Within r2SCAN meta-GGA, Au (Fm-3m) is found to have a mean atomic volume of 17.8 A^3/atom. Measurements on it find a volume of 16.96 Å³/atom (diffraction). Within DFT-LDA, Ta2MoSi6 (I4/mmm) is found to have a mean atomic volume of 13.8 A^3/atom. barium iodide (P-3m1) was studied in PBE+D3(BJ), where its mean atomic volume equals 50.3 A^3/atom. Experiment gives BaI2 (Pnma) a volume of 42.18 Å³/atom (diffraction). platinum (at p = 15 GPa) was studied in rSCAN, where its mean atomic volume equals 14.6 A^3/atom. Experimentally, Pt (Fm-3m) at ambient pressure has a volume of 15.08 Å³/atom (diffraction). Within PBE+U, Tl3Mn2F7 (I4/mmm) is found to have a mean atomic volume of 17.5 A^3/atom. layered perovskite La2Ag2Ti3O10 was studied in PET-OMat-S (machine-learned potential), where its mean atomic volume equals 12.9 A^3/atom. As measured, it has a volume of 12.43 Å³/atom (diffraction). Ru5Cu2Al3 (P2/m) (at p = 15 GPa) was studied in PW91, where its mean atomic volume equals 12.6 A^3/atom. Within PW91, K2NiO2 (I4/mmm) is found to have a mean atomic volume of 20.2 A^3/atom. When it is measured, the volume is 20.06 Å³/atom (diffraction). Within DFT-LDA, ZnSnN2 (Pca21) is found to have a mean atomic volume of 13.2 A^3/atom. Within PET-MAD-S 1.6 (machine-learned potential), wurtzite indium antimonide ((10-10) plane strained biaxially by +1%) is found to have a mean atomic volume of 35.4 A^3/atom. Experimentally, unstrained InSb (F-43m) has a volume of 33.98 Å³/atom (diffraction). Na2CaNI (P4/mmm) was studied in LAK, where its mean atomic volume equals 22.9 A^3/atom. InAl2 (P-3m1) was studied in DFT (PBEsol), where its mean atomic volume equals 19.6 A^3/atom.